Calculated properties

| crystal | symmetry | system | functional | atomic volume [Å³/atom] | experimental value |
|---|---|---|---|---|---|
| Sr0.7Ca1.3CuO3 | Immm | random alloy | DFT-r2SCAN | 13.1 | - |
| cubic perovskite SrCoO3 | Pm-3m | - | DFT-r2SCAN | 11.0 | volume 11.23 Å³/atom (diffraction) |
| Ge8Te7Se | R3m | - | r2SCAN+rVV10 | 26.8 | - |
| PtEuAs | I4_1md | - | DFT-r2SCAN | 22.2 | - |
| PaICl | C2/m | - | r2SCAN+rVV10 | 29.2 | - |
| Pt0.238Hf0.762Se2 | P-3m1 | random alloy | r2SCAN+rVV10 | 24.6 | - |
| Sr0.2Ca1.8CuO3 | Immm | random alloy | DFT-r2SCAN | 12.6 | - |
| Y2B3C2 | Cmmm | - | DFT-r2SCAN | 12.1 | volume 12.16 Å³/atom (diffraction) |